DFT results

compound & symmetry & case & theory & remark & result & experimental value \\
\hline
AuHf2 & I4/mmm & -0.75% biaxial strain parallel to (001) & PBEsol & - & near-Fermi-level density of states (DOS, window half-width ≈ 0.2 eV) 0.360 states/eV per atom; Fermi velocity averaged over the Fermi surface 5.068 10⁵ m/s; E(ε) − E(0) 0.998 meV atom⁻¹; average in-plane stress (tensile positive) -1.133 GPa & - \\
NiPtGe2 & Pmc2_1 & - & RPBE & - & near-Fermi-level density of states (DOS, window half-width ≈ 0.2 eV) 0.283 states/eV per atom & - \\
In2SeS & P-6m2 & - & PBE+D3 & - & average volume per atom 28.4 Å3/atom & - \\
InYN2 & P4/mmm & - & LDA & doubtful & near-Fermi-level density of states (DOS, window half-width ≈ 0.2 eV) 0.034 states/eV per atom & - \\
GeSe2 & P-3m1 & - & PBE+D3(BJ) & - & out-of-plane (c-axis) ρλ product 46.70 10⁻¹⁶ Ω m² & - \\
Al6Sb5Bi & P-4m2 & - & optB88-vdW & - & directionally averaged hole effective mass (harmonic mean) 0.142 m_e & - \\
Sc3Y2N5 & C2/m & -0.75% biaxial strain parallel to (001) & PBE & doubtful: the gap is so narrow that the bands may be crossed or inverted & computed band gap 0.02 eV & - \\
gallium monoarsenide & Fm-3m & in the unit cell of InAs & PBE & - & bulk modulus B 24 GPa & unstrained GaAs (cubic, F-43m): bulk modulus 75 GPa \\
GeSiO4 & P21 & +3% biaxial strain in the (001) plane & HSE06@PBE & - & computed band gap 6.22 eV & - \\
MgCdTe2 & P3m1 & ε_biax = +1.6% in the (0001) plane, all other strains zero & GLLB-SC & - & directionally averaged hole effective mass (harmonic mean) 0.337 m_e & - \\
Zr2PbBaO6 & Pmm2 & ε_biax = +3% in the (001) plane, all other strains zero & r2SCAN & doubtful & me* 0.78 m_e & - \\
GaInN2 & Cm & -1.2% biaxial strain parallel to (010) & PBEsol & - & computed Eg^dir 0.583 eV & In0.5Ga0.5N (alloy, wurtzite, P63mc): band gap 1.75 eV (film, 295 K, optical absorption) \\
InScN2 & P3m1 & - & PET-OMat-S (machine-learned potential) & - & polycrystalline shear modulus in the Voigt-Reuss-Hill approximation 102.7 GPa; E_Hill 258.2 GPa; C11 343.9 GPa; C12 106.0 GPa; C13 90.03 GPa; C33 334.2 GPa & - \\
SnInPt & P-4m2 & - & PBEsol & - & ρ_calc 10.83 g/cc; mean nearest-neighbor separation 2.759 angstrom; a 4.534 angstrom; unit-cell parameter c 12.79 angstrom & - \\
AlGa2N3 & P3m1 & - & SevenNet-l3i5+D3(BJ) (machine-learned potential) & - & average volume per atom 11.1 Å3/atom & - \\
ScKSTe & R3m & +1.5% uniaxial deformation along [11-20] & PBE & - & mean ε_trans -0.367 % & - \\